SrAgPdSi2 [I-4m2] by SevenNet-l3i5 (machine-learned potential) => elastic stiffness constant C44 39.45 GPa, Poisson's ratio (Hill) 0.330, longitudinal acoustic velocity (polycrystalline average) 4.529 km s⁻¹, aggregate shear-wave velocity V_S 2.281 km s⁻¹, Debye temperature (elastic) 282.8 K
Ba2Sr2O3 [Cmm2] by HSE06 => heat of formation -2.14 eV per atom
Fe3CoPd2 [P4/mmm] by MACE-MPA-0 (machine-learned potential) => heat of formation -0.02 eV per atom
LuSbI6 [C2], (001)-plane biaxial strain: +2%, cell clamped out of plane by r²SCAN+D3(BJ) (remark: without LO-TO splitting) => highest Γ-point phonon frequency 157 1/cm
Fe7Ga [I4/mmm] by OFR2 => density of states within about 0.2 eV of the Fermi energy 0.514 states/eV per atom, degree of spin polarisation around E_F -15.03 %, largest local magnetic moment (spin contribution) 2.461 μB
LaSc5O9 [Cm] by HSE06 (remark: doubtful: the cell and its end members may not have kept one structure) => formation energy referenced to the C2/m phases of Sc2O3 and La2O3 52.41 meV per atom
Cs2LiCdF6 [I4/mmm] by PBEsol => isotropic shear modulus μ (Hill approximation) 10.61 GPa, E_Hill 29.20 GPa, Poisson's ratio (Hill) 0.376, longitudinal acoustic velocity (polycrystalline average) 3.222 km s⁻¹, aggregate shear-wave velocity V_S 1.438 km s⁻¹, Debye temperature (elastic) 191.1 K
Sr2PdO3 [Immm] by GAM => volume 16.0 Å³ per atom [measured: volume 15.05 Å³/atom (diffraction)]
BiN2F5 [Immm] by LDA (remark: doubtful: it relaxed to a cell whose proportions differ from the given one's by over 8%) => minimum optical phonon frequency ω_min at the Γ point (imaginary modes negative) -57.35 1/cm
ordered Mg0.5Zn0.5SnSe2 [P-42m] by r²SCAN (remark: without LO-TO splitting) => highest Γ-point phonon frequency 251 1/cm
K4Ca4Bi3As [I4mm] by r²SCAN+SOC (remark: doubtful: it includes the strain energy of another functional's geometry) => heat of formation -0.90 eV per atom
YRhIn2 [Cmcm], (100)-plane biaxial strain: +1.6%, cell clamped out of plane by HSE06 => density of states within about 0.2 eV of the Fermi energy 0.467 states/eV per atom, total energy per atom referenced to zero strain 6.464 meV per atom, avg. in-plane stress (+ = tension) 2.893 GPa
alpha-quartz silicon dioxide [P3221], biaxially strained by -2% in the (0001) plane by LDA => calculated bandgap energy 5.87 eV [measured: unstrained SiO2 (hexagonal, P3121): band gap 8.9 eV (direct)]
o-hafnium dioxide [Pca21], uniaxial [100] strain of -0.5% by r²SCAN => unit-cell parameter a 5.220 Å, b lattice parameter 5.038 Å, unit cell dimension c 5.064 Å, ρ 10.50 g/cm^3, mean NN distance 2.061 Å, shortest O–neighbor distance in the first coordination shell 2.032 Å [measured: unstrained HfO2 (phase not stated): density 10.2 g/cm³]
LuSc3B8 [P6/mmm] by PET-OMat-S (machine-learned potential) => elastic stiffness constant C44 181.6 GPa, highest phonon frequency at q = 0 for the cell used in the calculation 767.3 1/cm, formation energy referenced to the P6/mmm phases of ScB2 and LuB2 8.829 meV per atom, Poisson's ratio (Hill) 0.105, longitudinal acoustic velocity (polycrystalline average) 8.941 km s⁻¹, aggregate shear-wave velocity V_S 5.941 km s⁻¹
ordered CsLi2P0.5Sb0.5 [Pmm2] by HSEsol+SOC => calculated bandgap energy 1.24 eV
rock-salt TiN [Fm-3m], +2.4% biaxial strain in the (111) plane, other dimensions held by LDA => basal-plane resistivity scaling figure of merit (ρ_0λ) 6.168 10⁻¹⁶ Ω m², bulk resistivity × MFP, c direction 5.878 10⁻¹⁶ Ω m², total energy per atom referenced to zero strain 23.31 meV per atom, avg. in-plane stress (+ = tension) 16.48 GPa
Ni9CdIn2 [P-3m1], on the lattice of Pt9CdIn2 by PBEsol+SOC => density of states within about 0.4 eV of the Fermi energy 1.664 states/eV per atom, largest local magnetic moment (spin contribution) 0.366 μB, largest orbital moment magnitude on any atom 0.046 μB
zinc metatitanate [P-1], biaxially strained by +2% in the (001) plane by PBEsol+DMFT => highest long-lived on-site d-electron moment in the paramagnetic (PM) phase 0.029 μB, largest instantaneous d-shell magnetic moment 1.191 μB
Pb5SnS5Se [P3m1] by r²SCAN (remark: doubtful) => m_e* 0.16 mₑ
SrAl2P2 [R-3m] by PBEsol (remark: without LO-TO splitting) => highest Γ-point phonon frequency 428 1/cm
alpha-calcium fluoride, under +1.12% shear between [110] and [001] by vdW-DF3-opt1 (remark: without LO-TO splitting) => highest Γ-point phonon frequency 329 1/cm [measured: unstrained CaF2 (fluorite, Fm-3m): highest zone-centre phonon 323 cm⁻¹ (single crystal, 300 K, Raman spectroscopy)]
1T-tin(IV) selenide [P-3m1] by HSE12 => calculated bandgap energy 1.52 eV [measured: band gap 1.0 eV]
HfSnTe4 [P3m1] by r²SCAN+D3(BJ) (remark: without LO-TO splitting) => highest Γ-point phonon frequency 198 1/cm
B2PSb [R3m] by MACE-MPA-0+D3(BJ) (machine-learned potential) => volume 14.8 Å³ per atom
V2TaWGe8 [P-1] by HSE06 => volume 14.9 Å³ per atom
ordered MoS0.5Se0.5Te [R3m], biaxially strained by +1.2% in the (0001) plane by r²SCAN+rVV10 => volume 22.5 Å³ per atom
Ti3C2 [C2/m] by r²SCAN => volume 12.1 Å³ per atom
YLuO3 [Pnma], biaxially strained by +4.5% in the (001) plane by r²SCAN => longest center-to-vertex distance in the Y coordination polyhedron 2.559 Å, strain along the (001) plane normal -3.672 %
ordered Hg0.2Zn0.8Te [R3m], under an applied pressure of 0.5 GPa by PBEsol => volume 28.9 Å³ per atom
PdNi2Sn [P4/mmm] by LDA => calculated bandgap energy 0.00 eV
Ba5TeSe4 [Immm] by LDA (remark: doubtful: it includes the strain energy of another functional's geometry) => heat of formation -1.99 eV per atom